First-principles data

formula	symmetry	system	measured	functional	remark	result
zinc-blende SiGe	F-43m	+1.2% biaxial strain in the (110) plane	-	DFT-PBEsol	-	atomic volume 21.6 Å³ per atom
ordered ScSb0.25As0.75	Pm-3m	-	-	DFT-PBEsol	-	polycrystalline transverse sound velocity 3.102 km s⁻¹; Debye temperature Θ_D from the average sound velocity 371.3 K
FeSi	R-3m	-	FeSi (B20, P213): bulk modulus = 173 GPa (ultrasonic spectroscopy)	DFT-r2SCAN	-	K_0 271 GPa
Sr2HfO4	Pbam	biaxially strained by +1.5% in the (001) plane	-	DFT-r2SCAN	-	calculated direct band gap 3.966 eV
Ta4ZrNbW2Co4	Amm2	biaxially strained by +1.5% in the (001) plane	-	DFT-r2SCAN	-	atomic volume 15.5 Å³ per atom
Na3ReO4	I-42m	-	-	DFT-PBEsol	without LO-TO splitting	highest phonon wavenumber at q = 0 (without LO–TO splitting) 857 cm^-1
BeCuP	F-43m	-	-	DFT-PBEsol	-	calculated band-gap energy 0.75 eV
Cu2SnS3	Imm2	3 GPa	Cu2SnS3 (Cc) at ambient pressure: volume = 20.06 Å³/atom (293 K, diffraction)	DFT-HSE06	-	atomic volume 19.6 Å³ per atom